First-principles data

compound	symmetry	case	functional	volume [Å³/atom]	experiment
TiSiO4	Cmmm	-	LAK	9.2	-
InAlN2	Pna21	+1% uniaxial strain along [010]	MACE-MPA-0 (machine-learned potential)	13.0	-
Mg2O5Zn3	Imm2	(010) in-plane biaxial strain of +2.4%	DFT-PBEsol	12.2	-
Y2Sc2GaN5	I4/mmm	-	PET-MAD-S 1.6 (machine-learned potential)	12.6	-
ZnSiN2	R3m	-	PET-OMat-S (machine-learned potential)	10.8	-
MoS4Sn	Cmmm	-	PET-OMat-S (machine-learned potential)	21.8	-
Cr2MgS4	Fd-3m	under 5 GPa	DFT-PBE	17.9	-
Mo3NbS5Se3	P3m1	-	optB88-vdW	19.9	-
CuMgO2	Amm2	-	MACE-MPA-0 (machine-learned potential)	11.1	-
MgO6Si2Zn	Cm	-	DFT-PBEsol	10.2	-
LuO7Si2Y	C2	ε_[010] = +2.25%, uniaxial	DFT-PBE	13.2	-
monoclinic O2Zr	P2_1/c	(100) in-plane biaxial strain of -0.8%	rigid-ion Morse (force field)	11.7	unstrained O2Zr (P21/c): volume 11.70 Å³/atom (diffraction)
CdTe2Zn	P-4m2	under 1.5 GPa	DFT-PBEsol	30.7	-
hexagonal GeSb4Te7	-	-	rev-vdW-DF2	31.6	-
BiTaO4	Cmc21	+0.75% uniaxial strain along [100]	DFT-PBE	14.6	unstrained BiTaO4 (Pnna): volume 13.72 Å³/atom (diffraction)
Ag2NaS4Sb	I-42m	under 6 GPa	WC	20.0	-